Relaxed structures from a DFT study of interstitial Au in MgF2 (P42/mnm)

They can include metastable forms and reference structures, such as a clean host or a free molecule. Learned potentials proposed many of the starting structures, and made any amorphous part.

A periodic cell (AuF52Mg26, net moment 1 μB), relaxed in HSE06 with forces of up to 0.12 eV/Å left:
79
Lattice="9.2388 0 -3.0447 0 4.6194 -9.1341 4.6194 9.2388 0" pbc="T T T"
Mg 6.973 7.117 -10.577
F 10.161 8.351 -10.647
F 8.335 10.124 -10.638
Mg 11.515 11.383 -10.585
F 8.69 5.935 -10.464
F 9.791 12.556 -10.468
F 1.478 6.023 -9.16
Mg 4.819 13.82 -9.193
Mg 4.57 4.607 -9.114
Mg 9.278 4.655 -9.092
F 5.993 6.062 -9.114
F 3.228 7.846 -9.124
Mg 9.248 9.233 -9.104
Mg 4.598 9.271 -9.136
F 6.018 10.636 -9.132
F 12.476 12.43 -9.105
F 7.706 12.516 -9.07
F 7.795 7.943 -9.035
F 10.691 10.538 -9.042
F 0.898 3.732 -7.574
F 5.517 3.708 -7.611
F 8.312 5.537 -7.598
F 3.709 5.551 -7.612
Mg 2.303 6.935 -7.592
Mg 6.907 6.939 -7.585
F 5.519 8.346 -7.605
F 10.142 8.301 -7.601
F 3.691 10.082 -7.575
F 8.342 10.177 -7.605
F 12.965 10.154 -7.598
Mg 6.902 11.535 -7.591
Mg 11.556 11.556 -7.584
F 3.2 3.23 -6.085
F 7.853 3.225 -6.091
Mg 4.591 4.639 -6.105
Mg 9.234 4.637 -6.081
F 5.989 6.039 -6.1
F 10.632 6.022 -6.096
F 3.223 7.847 -6.074
F 7.831 7.819 -6.081
Mg 4.628 9.221 -6.073
Mg 9.234 9.222 -6.11
F 10.643 10.629 -6.087
F 5.975 10.659 -6.093
F 1.524 5.974 -6.027
F 8.206 10.094 -4.664
F 8.384 0.94 -4.575
Mg 2.281 2.323 -4.583
Mg 6.916 2.349 -4.593
F 10.152 3.711 -4.566
F 5.589 3.823 -4.648
F 3.736 5.546 -4.553
F 8.32 5.522 -4.56
Mg 6.897 6.898 -4.572
Mg 11.566 6.876 -4.592
F 5.521 8.319 -4.567
F 10.116 8.306 -4.582
F 0.9 3.713 -4.54
Mg 2.338 6.936 -4.546
F 5.619 1.746 -3.255
F 12.844 7.478 -3.227
F 3.229 3.198 -3.083
F 7.813 3.24 -3.053
Mg 4.644 4.583 -3.078
F 7.795 7.813 -3.084
Mg 4.63 9.251 -3.059
Mg 9.052 9.27 -3.123
F 1.416 1.414 -3.046
Mg 9.243 4.616 -3.049
F 6.021 6.004 -3.026
F 10.663 5.997 -3.046
F 3.227 7.847 -3.034
Au 6.933 0.017 -2.287
F 3.649 5.399 -1.595
F 5.631 8.367 -1.609
F 3.701 0.892 -1.524
Mg 2.34 2.346 -1.534
F 5.541 3.771 -1.495
Mg 6.959 6.914 -1.513

A periodic cell (AuF52Mg26, charge +1), relaxed in DD-RSH-CAM with forces of up to 0.10 eV/Å left:
79
Lattice="9.2388 0 -3.0447 0 4.6194 -9.1341 4.6194 9.2388 0" pbc="T T T"
F 8.406 5.613 -10.728
Mg 7.006 6.993 -10.69
F 10.083 8.403 -10.707
Mg 11.717 11.565 -10.742
F 10.081 12.737 -10.69
F 8.473 10.413 -10.482
F 1.403 6.05 -9.161
Mg 4.577 9.198 -9.153
Mg 9.176 4.703 -9.129
Au 4.373 5.544 -9.144
F 6.486 6.021 -9.142
F 10.481 6.168 -9.086
F 3.117 7.869 -9.143
F 7.837 7.979 -9.132
Mg 9.308 9.129 -9.123
F 5.959 10.592 -9.147
F 10.691 10.667 -9.147
Mg 9.286 11.943 -9.14
F 7.529 12.466 -9.146
F 12.417 12.488 -9.139
F 8.483 10.409 -7.811
F 12.958 10.14 -7.652
F 5.461 3.497 -7.589
F 0.792 3.728 -7.596
Mg 11.548 6.928 -7.609
Mg 2.174 6.986 -7.578
Mg 7.006 6.976 -7.582
F 5.48 8.263 -7.64
F 10.128 8.381 -7.568
F 3.751 10.134 -7.617
Mg 6.725 11.554 -7.586
F 8.379 5.58 -7.544
Mg 11.712 11.576 -7.527
F 3.441 5.591 -7.176
F 3.145 3.174 -6.122
Mg 9.258 4.666 -6.09
F 6.032 6 -6.12
F 10.657 6.046 -6.087
F 3.099 7.927 -6.081
F 7.814 7.934 -6.102
Mg 4.606 9.176 -6.1
Mg 9.278 9.297 -6.079
F 5.999 10.58 -6.103
F 10.712 10.645 -6.084
F 7.842 3.274 -6.039
Mg 4.58 4.581 -6.04
F 8.329 0.96 -4.574
Mg 2.264 2.317 -4.585
F 0.852 3.737 -4.613
F 5.476 3.68 -4.554
F 10.092 3.783 -4.558
F 8.344 5.602 -4.569
Mg 6.897 6.932 -4.595
Mg 11.559 6.948 -4.6
F 5.482 8.303 -4.574
F 10.135 8.34 -4.576
F 8.335 10.172 -4.636
Mg 6.92 2.335 -4.533
F 3.706 5.535 -4.532
Mg 9.236 0.054 -3.079
F 1.247 1.493 -3.123
F 3.099 3.296 -3.087
Mg 9.236 4.734 -3.07
F 6.013 5.96 -3.066
F 10.707 6.034 -3.054
F 3.191 7.862 -3.062
F 12.472 7.877 -3.097
Mg 9.205 9.212 -3.103
Mg 4.574 9.262 -3.071
F 6.049 1.391 -3.016
F 7.811 3.343 -3.037
Mg 4.566 4.593 -3.042
F 7.774 7.796 -3.05
F 3.448 0.98 -1.976
Mg 2.162 2.376 -1.606
Mg 6.732 6.929 -1.578
F 5.443 8.357 -1.567
F 5.475 3.658 -1.517
F 3.72 5.533 -1.525

A periodic cell (AuF52Mg26, charge +2, atomic moments summing to 1 μB), relaxed in r2SCAN with forces of up to 0.15 eV/Å left:
79
Lattice="9.2388 0 -3.0447 0 4.6194 -9.1341 4.6194 9.2388 0" pbc="T T T"
F 8.447 5.672 -10.703
F 8.352 10.198 -10.707
Mg 11.485 11.47 -10.744
Mg 6.914 6.916 -10.644
F 10.104 8.319 -10.637
F 10.068 12.853 -10.638
F 12.491 12.657 -9.586
Mg 9.37 4.77 -9.251
Mg 4.566 4.667 -9.166
F 1.46 6.032 -9.172
Mg 4.633 9.294 -9.163
Mg 9.079 9.251 -9.202
F 7.82 12.513 -9.156
F 6.106 5.903 -9.119
F 7.782 7.845 -9.125
F 3.215 7.931 -9.135
F 10.719 10.463 -9.135
F 6.082 10.615 -9.121
F 0.962 3.762 -7.652
Mg 2.321 7.002 -7.674
F 5.497 8.262 -7.657
Au 7.465 3.224 -7.62
F 5.399 3.688 -7.626
F 8.475 5.63 -7.62
F 3.768 5.652 -7.588
Mg 6.918 6.911 -7.622
F 10.092 8.305 -7.619
Mg 11.519 9.577 -7.615
F 3.772 10.184 -7.588
F 8.38 10.19 -7.612
Mg 6.969 11.604 -7.637
F 12.35 8.13 -6.288
Mg 4.816 9.25 -6.159
F 3.168 3.321 -6.081
Mg 4.613 4.636 -6.074
F 6.113 5.916 -6.104
F 1.542 6.058 -6.119
F 10.773 6.05 -6.099
F 7.757 7.863 -6.106
F 10.713 10.462 -6.099
F 6.146 10.64 -6.112
Mg 9.375 4.753 -6.001
Mg 9.078 9.252 -6.02
F 3.108 8.134 -5.916
F 7.869 3.397 -5.659
Mg 2.343 2.358 -4.568
F 5.466 3.615 -4.581
F 0.75 3.665 -4.584
F 10.192 3.737 -4.557
F 3.833 5.599 -4.559
Mg 2.373 6.82 -4.582
Mg 6.947 6.901 -4.559
Mg 11.574 6.994 -4.567
F 5.535 8.277 -4.592
F 10.093 8.302 -4.594
F 12.999 10.161 -4.627
F 4.02 10.267 -4.58
Mg 6.868 2.21 -4.483
F 8.439 5.649 -4.549
F 8.364 10.223 -4.518
F 3.171 3.343 -3.072
Mg 9.223 4.591 -3.058
F 6.076 5.978 -3.054
F 10.671 5.969 -3.111
F 12.428 7.893 -3.076
F 6.054 1.299 -2.989
F 1.5 1.431 -3.038
F 7.781 3.24 -3.024
Mg 4.677 4.607 -3.034
F 7.772 7.899 -3.049
Mg 4.832 9.245 -3.011
Mg 9.228 9.206 -3.019
F 3.779 5.642 -1.565
F 3.761 0.987 -1.537
Mg 2.365 2.372 -1.529
F 5.499 3.671 -1.509
Mg 6.937 6.93 -1.526
F 5.505 8.27 -1.505
Mg 0.013 0.032 -0.026

A periodic cell (AuF52Mg26, atomic moments summing to 0.7 μB), relaxed in r2SCAN with forces of up to 0.13 eV/Å left:
79
Lattice="9.2388 0 -3.0447 0 4.6194 -9.1341 4.6194 9.2388 0" pbc="T T T"
F 10.113 12.832 -10.76
F 8.458 5.581 -10.729
Mg 6.986 6.914 -10.695
F 8.318 10.144 -10.68
Mg 11.556 11.512 -10.672
F 10.069 8.324 -10.631
F 6.383 5.624 -9.335
F 2.876 8.217 -9.304
Mg 4.662 4.422 -9.217
F 1.411 6.023 -9.164
Mg 4.597 9.409 -9.199
F 6.011 10.708 -9.155
F 7.855 12.382 -9.151
Mg 9.202 4.603 -9.141
F 7.839 7.827 -9.145
Mg 9.206 9.269 -9.131
F 10.628 10.643 -9.137
F 12.445 12.439 -9.148
F 10.525 6.061 -9.039
Au 4.613 6.907 -8.387
F 0.909 3.697 -7.605
F 5.503 3.693 -7.605
F 8.363 5.522 -7.582
Mg 11.531 6.939 -7.589
F 10.13 8.352 -7.607
F 8.318 10.143 -7.598
F 3.734 10.156 -7.602
F 12.931 10.153 -7.599
Mg 6.926 11.549 -7.573
Mg 11.544 11.547 -7.615
Mg 2.111 6.883 -7.543
Mg 7.099 6.967 -7.547
F 3.309 5.183 -7.415
F 5.899 8.676 -7.435
F 7.809 3.235 -6.114
Mg 4.601 4.574 -6.065
Mg 9.232 4.619 -6.092
F 6.05 5.999 -6.074
F 10.639 6.022 -6.072
F 3.176 7.861 -6.079
Mg 4.628 9.279 -6.058
Mg 9.252 9.271 -6.076
F 10.636 10.654 -6.088
F 3.284 3.104 -6.023
F 7.942 7.805 -6.012
F 5.95 10.746 -6.026
Mg 6.945 2.308 -4.578
F 10.04 3.644 -4.623
F 0.913 3.725 -4.563
F 5.544 3.705 -4.56
F 3.7 5.534 -4.57
F 8.324 5.526 -4.561
Mg 6.933 6.924 -4.555
Mg 11.542 6.956 -4.58
F 5.528 8.328 -4.566
F 10.177 8.359 -4.571
F 8.309 10.135 -4.558
F 12.95 10.134 -4.57
Mg 2.301 2.317 -4.536
F 6.018 1.401 -3.056
F 7.837 3.231 -3.068
Mg 4.623 4.622 -3.069
Mg 9.253 4.613 -3.067
F 6.022 6.016 -3.061
F 10.665 5.996 -3.076
F 7.836 7.839 -3.06
F 3.207 7.865 -3.056
Mg 9.236 9.236 -3.077
F 1.391 1.39 -3.048
F 3.226 3.22 -3.03
F 12.478 7.819 -3.043
Mg 4.617 9.237 -3.05
F 3.685 0.855 -1.553
F 3.764 5.64 -1.605
Mg 6.934 6.923 -1.553
Mg 2.271 2.319 -1.545
F 5.563 3.754 -1.546
F 5.539 8.327 -1.547
Mg 4.652 9.21 -0.022
